Computed values

| formula | symmetry | case | theory | result | observed |
|---|---|---|---|---|---|
| W2Ni3Si Laves phase | - | -1.5% uniaxial deformation along [0001] | GGA-PBE | density of electronic states g(E) within roughly 0.4 eV on either side of the Fermi level 0.953 states/eV per atom; strain-induced change in total energy 3.783 meV per atom; tension-positive uniaxial stress -6.284 GPa | - |
| zinc blende SnS | - | - | PET-MAD-S 1.6 (machine-learned potential) | mean atomic volume 33.9 Å^3/atom | SnS (Pnma): volume = 24.19 Å³/atom (diffraction) |
| ScNbVMo | Pm, monoclinic | - | vdW-DF-cx | density of electronic states g(E) within roughly 0.2 eV on either side of the Fermi level 1.266 states/eV per atom; average Fermi velocity 2.841 10⁵ m/s | - |
| YAsGa4Al2N8 | I-4m2 | - | PET-OMat-S (machine-learned potential) | single-crystal elastic constant C11 92.00 GPa; single-crystal elastic constant C12 230.4 GPa; single-crystal elastic constant C13 115.4 GPa; single-crystal elastic constant C33 193.9 GPa; single-crystal elastic constant C44 -33.03 GPa | - |